NaPrO$_2$ (space group #141) | hybrid DFT (HSE06) | magnetic moment per atom 0.50 μB/atom
Pt7Ni2 (space group P-31m), (11-20) surface, 7.1 Å film | DFT (PBEsol) | magnetic moment per atom 0.33 μB/atom
GdGa2 (space group P6/mmm) | HSE12s | magnetic moment per atom 2.42 μB/atom
TiCu$_2$F$_8$ (space group #164) | mBEEF | magnetic moment per atom 0.18 μB/atom
wolframite-type FeVO$_4$ (space group #13), (001) surface plane, 4.8 Å thick film | hybrid DFT (HSE06) (remark: not the ground state) | magnetic moment per atom 0.83 μB/atom
Ti$_2$Cu$_3$Si (space group #194) | DFT (r2SCAN) | magnetic moment per atom 0.45 μB/atom
Fe$_7$Co (space group #139) | PBEsol+SOC | magnetic moment per atom 2.33 μB/atom
MgMnSi (space group #129), (100) surface plane, 9.5 Å thick film | BEEF-vdW | magnetic moment per atom 0.67 μB/atom
Co$_5$Ni$_2$ (space group #12), (001) surface plane, 5.4 Å thick film | hybrid DFT (HSE06) | magnetic moment per atom 1.67 μB/atom
Mo4ReS9Te (space group No. 8) | HSE06+D3(BJ) | magnetic moment per atom 0.06 μB/atom
RbTiSe2 (space group C2/c) | GAM | magnetic moment per atom 0.25 μB/atom
La$_2$CoMnO$_6$ (space group #148) | r2SCAN+rVV10 | magnetic moment per atom 0.60 μB/atom; vs experimental value: La2CoMnO6 (P21/c): saturation moment per atom 0.568 μB (powder, 5 K, vibrating-sample magnetometry at 5 T)
DyCuOSe (space group #129) | TASK (remark: not the ground state) | magnetic moment per atom 1.25 μB/atom
BaLu$_2$NiO$_5$ (space group #71) | DFT (r2SCAN) | magnetic moment per atom 0.22 μB/atom
LaCo$_2$AsN (space group #63), (100) surface plane, 5.6 Å thick film | hybrid DFT (HSE06) | magnetic moment per atom 0.87 μB/atom
MnPdTe4, (010) film, about 8 Å thick ({11-20} on the underlying hexagonal axes), with Ni for the outermost Mn | DFT (PBEsol) | magnetic moment per atom 0.23 μB/atom